Calculated properties

Formula  Space group  Case  Theory  Remark  Result  experiment
monoclinic Sb₂OSe₂  No. 12  -  LDA  -  lowest Γ-point phonon frequency excluding acoustic modes (imaginary reported as negative) 48.42 cm-1  -
tetragonal Al₄PAs₂Sb  No. 82  using the Ga₄PAs₂Sb cell parameters  PBEsol  -  theoretical E_g 0.93 eV  -
trigonal NaPdO₆Br  No. 149  -  evGW0@PBEsol  -  theoretical E_g 3.28 eV  -
trigonal lithium hexafluorotitanate  No. 162  -  r²SCAN  -  total (electronic + ionic) dielectric constant 10.0  -
Ti4AgC2Sb  P-6m2  -  PET-OMat-S (machine-learned potential)  without LO-TO splitting  highest-frequency Γ mode without LO–TO splitting 605 cm-1  -
cubic perovskite potassium zinc fluoride  -  P = 20 GPa  HSE06  -  mean atomic volume 11.4 Å3/atom  KZnF3 (Pm-3m) at ambient pressure: volume 13.29 Å³/atom (diffraction)
rock-salt strontium oxide  No. 225  -  r²SCAN  -  lattice parameter a 5.160 Å; ρ 5.010 g/cm^3; mean nearest-neighbor separation 2.580 Å; shortest interatomic distance involving Sr 2.580 Å  a = 5.16 Å (cubic), density 5.1 g/cm³ (rock-salt)
tetragonal cadmium thioaluminate  No. 111  -  HSE06  -  mean atomic volume 22.6 Å3/atom  CdAl2S4 (I-4): volume 22.82 Å³/atom (diffraction)
tetragonal CdAc₂O₄  No. 139  using the MgAc₂O₄ cell parameters  r²SCAN  without LO-TO splitting  highest-frequency Γ mode without LO–TO splitting 905 cm-1  -
tetragonal Pb₂Fe₂OS₂F₂  No. 139  -  optB88-vdW  -  near-Fermi-level density of states (DOS, window half-width ≈ 0.2 eV) 0.425 states/eV per atom; near-E_F spin polarization -49.10 %; highest spin moment of any atom 3.329 Bohr magnetons  -
trigonal Ta₄TeSe₇  No. 156  -  HSE06+D3(BJ)  -  ΔE_f -0.83 eV/atom  -
RbYIn2Br6  R3  on the lattice of RbYIn2Cl6  PBEsol  -  lowest Γ-point phonon frequency excluding acoustic modes (imaginary reported as negative) 33.48 cm-1; mean clamped-ion dielectric constant 4.493; direction-averaged n(0) 2.120  -